MgYAuCu, (110) film, about 7 Å thick / optB88-vdW / calculated energy band gap: 0.0 eV
ordered Cd₀.₆Zn₀.₄Se₀.₂Te₀.₁S₀.₇ (No. 6) / DFT-HSE06 / calculated energy band gap: 1.2 eV
ThSi2-type uranium disilicide, (100) slab, d_slab = 5.8 Å / HSEsol / calculated energy band gap: 0.0 eV
MgRu2Ge2 (I4/mmm), (100) surface, 6.3 Å film / r2SCAN+SOC / calculated energy band gap: 0.0 eV
ordered In₀.₂₅Al₀.₇₅P₀.₅As₀.₅ (No. 160), (11-20) slab, d_slab = 6.0 Å / DFT-r2SCAN / calculated energy band gap: 0.8 eV
3R-NbSe2 (R3m) / rev-vdW-DF2 / calculated energy band gap: 0.0 eV [expt.: NbSe2 (P63/mmc): band gap 0 eV (a metal, no gap)]
Ca₃In₂Mg₂ (No. 71) / DFT-r2SCAN / calculated energy band gap: 0.0 eV
CaTiF₆ (calcium hexafluorotitanate) (No. 225), (001) slab, d_slab = 4.1 Å / DFT-HSE06 / calculated energy band gap: 6.8 eV